First-principles data

NaMnO<sub>2</sub> (P-1, triclinic), +0.5% uniaxial strain along [001] by vdW-DF (remark: doubtful: it includes the strain energy of another functional's geometry) → E<sub>strain</sub> -0.365 meV atom⁻¹
YAlO<sub>3</sub> (R-3c, rhombohedral), +0.5% biaxial strain in the (0001) plane by PBEsol → mean atomic volume 10.1 Å³ per atom; vs measured: unstrained YAlO3 (P63/mmc): volume = 12.34 Å³/atom (diffraction)
InGa<sub>2</sub>PSb<sub>2</sub> (Imm2, orthorhombic), +0.8% uniaxial strain along [100] by PBE → E<sub>strain</sub> 0.416 meV atom⁻¹, applied uniaxial stress (σ > 0 for tension) 0.576 GPa
ordered Zr<sub>0.5</sub>Ti<sub>0.5</sub>O<sub>2</sub> (P4/nbm, tetragonal) by rev-vdW-DF2 → theoretical minimum direct band gap 2.897 eV; vs measured: Zr0.5Ti0.5O2 (alloy, Pbcn): band gap = 3.65 eV (diffuse reflectance at room temperature)
21R-SiC (R3m), -1% biaxial strain in the (0001) plane by RPBE → orientationally averaged effective hole mass (harmonic average) 0.752 m0; vs measured: unstrained SiC (6H, P63mc): hole mass = 1 m_e
Al<sub>2</sub>O<sub>3</sub> (Pbcn, orthorhombic) by PBEsol → theoretical minimum direct band gap 5.496 eV; vs measured: Al2O3 (R-3c): band gap = 8.8 eV
FeIrNi2 (Pmm2), +1% uniaxial strain along [010] by PBE → unit-cell parameter a 3.606 Å, b 3.716 Å, cell length c 7.260 Å, crystal density 12.47 g/cm^3, mean distance to the closest neighbouring atom 2.522 Å, shortest Ir nearest-neighbour distance 2.555 Å
ordered HgS<sub>0.625</sub>Se<sub>0.375</sub> (P3m1, trigonal), +0.8% uniaxial strain along [0001] by Stillinger-Weber (force field) → E<sub>strain</sub> 0.361 meV atom⁻¹, applied uniaxial stress (σ > 0 for tension) 0.557 GPa
ordered Hf<sub>0.5</sub>Zr<sub>0.5</sub>O<sub>2</sub> (P-4m2, tetragonal), +2% uniaxial strain along [001] by PBEsol → theoretical minimum direct band gap 4.467 eV
tetragonal SrHfO<sub>3</sub>, +0.75% uniaxial strain along [100] by PBE → E<sub>strain</sub> 0.452 meV atom⁻¹, applied uniaxial stress (σ > 0 for tension) 1.577 GPa
RbSrLaTeO<sub>6</sub> (F-43m, cubic) by PBEsol+D3(BJ) → theoretical minimum direct band gap 3.046 eV
BaSnZr<sub>2</sub>O<sub>6</sub> (Cmcm, orthorhombic) by r2SCAN → crystal density 6.013 g/cm^3, mean distance to the closest neighbouring atom 2.193 Å, unit-cell parameter a 8.419 Å, b 8.310 Å, cell length c 8.439 Å, ⟨d⟩ from the Sn site to its 4 NNs 2.381 Å
TaNb<sub>2</sub>CO<sub>2</sub> (Cm, monoclinic) by TPSS → mean atomic volume 11.4 Å³ per atom
Sr<sub>3</sub>AsSb (Pm-3m, cubic) by SevenNet-0 (machine-learned potential) → enthalpy of formation -0.88 eV per atom
zinc-blende BeS by MACE-MPA-0 (machine-learned potential) → mean atomic volume 14.4 Å³ per atom
ordered Ge<sub>0.25</sub>Si<sub>0.75</sub>O<sub>2</sub> (P-4, tetragonal), +3% uniaxial strain along [100] by rigid-ion Morse (force field) (remark: doubtful) → E<sub>strain</sub> 6.265 meV atom⁻¹, applied uniaxial stress (σ > 0 for tension) 3.732 GPa
SbBP<sub>2</sub> (P-3m1, trigonal) by rev-vdW-DF2 → crystal density 4.596 g/cm^3, mean distance to the closest neighbouring atom 2.127 Å, unit-cell parameter a 3.234 Å, cell length c 15.52 Å, ⟨d⟩ from the P site to its 3 NNs 2.096 Å
SmMn<sub>2</sub>Si<sub>2</sub> (I4/mmm, tetragonal) by PBEsol → mean atomic volume 15.6 Å³ per atom
trigonal YLuAl2O6 (P-3m1), at 20 GPa by PBE0 → theoretical bandgap energy 6.81 eV
ordered BaZr<sub>0.5</sub>Ti<sub>0.5</sub>O<sub>3</sub> (P4/mmm, tetragonal) by r2SCAN+D3(BJ)-ATM → theoretical minimum direct band gap 2.799 eV
NbWAl (P-6m2) by MACE-MPA-0 (machine-learned potential) → enthalpy of formation 0.11 eV per atom
W2SeTe3, sheet by Stillinger-Weber (force field) (remark: without LO-TO splitting) → highest optical phonon frequency at Γ 322 cm^-1
FePd (R-3m, rhombohedral), -1% biaxial strain in the (0001) plane by PBE → net magnetization 1.59 μ_B/atom; vs measured: unstrained Fe0.5Pd0.5 (alloy, Fm-3m): saturation moment per atom = 1.586 μB
ordered Sc<sub>0.5</sub>In<sub>0.5</sub>N (R-3m, rhombohedral), +0.8% uniaxial strain along [0001] by PBEsol → mean transverse strain ε<sub>trans</sub> -0.160 %